formula  symmetry  case  theory  computed minimum direct energy gap [eV]  observed
Mg₂SnSiO₆  No. 146  +1.5% strain applied along the [0001] axis  HSE06@PBE  5.362  -
SnPtS₄  No. 12  (100) plane strained biaxially by +2%  PBE0@PBE  2.402  -
Hf₃SnO₈  No. 12  -  HSE06@PBE  4.573  -
ordered CdS₀.₇₅Se₀.₂₅  No. 38  +3% strain applied along the [010] axis  DFT (r2SCAN)  1.182  -
BaSrTi₂O₆ (BST50)  No. 123  +1.5% strain applied along the [001] axis  DFT-PBE  1.989  BaSrTi2O6 (alloy, Pm-3m): smallest direct gap = 3.96 eV (film, optical transmittance)
HfSiC2  P63mc  -  HSE06@PBE  1.836  -
ordered Cs₀.₅Na₀.₅F  No. 166  (0001) plane strained biaxially by +0.5%  HSE06@PBE  7.493  -
ZrSi3C4  P3m1  on the lattice of TiSi3C4  revPBE  1.175  -
ε-indium monoselenide  -  (0001) plane strained biaxially by -2%  PBEsol+D3  0.630  unstrained InSe (P-6m2): band gap = 1.31 eV (4 K, near-band-edge photoluminescence peak)
In₂Ga₄ScAlS₁₂  No. 1  -  HSEsol  2.105  -
TiSn₂S₄Se₂  No. 156  -  HSEsol  0.972  -
Cs2InAlCl6  Fm-3m  on the lattice of Cs2InAlBr6  DFT (LDA)  3.401  -
SnZnO2  R3m  -  HSE06@PBE  1.991  -
B3 aluminum arsenide  -  (001) plane strained biaxially by +1.5%  GW (G0W0 from PBE)  2.480  unstrained AlAs (zincblende, F-43m): smallest direct gap = 3.02 eV (300 K, earlier measurement quoted from literature)
Sb2SSeI2  Pmn21  +3.6% shear strain between [100] and [001]  HSE06@PBE  2.127  -
cubic gallium(III) phosphide  -  constrained to the AlP lattice  HSE06@PBE  2.603  unstrained GaP (zincblende, F-43m): smallest direct gap = 2.8 eV (Γ15v to Γ1c)
Mg₂PCl  No. 160  -  r2SCAN+D3(BJ)  0.632  -
Li₂TaNbO₆  No. 225  at 7.5 gigapascals  mBJ  3.152  -
MgZn₅O₆  No. 157  (0001) plane strained biaxially by -2.25%  HSE06@PBE  2.851  -
In₂O₃ (indium sesquioxide)  No. 61  shear strain of +2.25% between the [100] and [001] directions  PBE0  3.344  unstrained In2O3 (Ia-3): band gap = 2.61 eV
Na₃AlCSe  No. 46  (001) plane strained biaxially by +2%  HSE06@PBE  1.607  -
InGa2P3  I-4m2  +2.25% biaxial strain in the (110) plane, other dimensions held  HSE06@PBE  1.666  -
ordered Hf₀.₅Ti₀.₅O₂  No. 4  +1% strain applied along the [001] axis  DFT-PBE  2.616  -
Ba₂HfZrO₆  No. 123  at 4.5 gigapascals  PBE0@PBE  6.115  -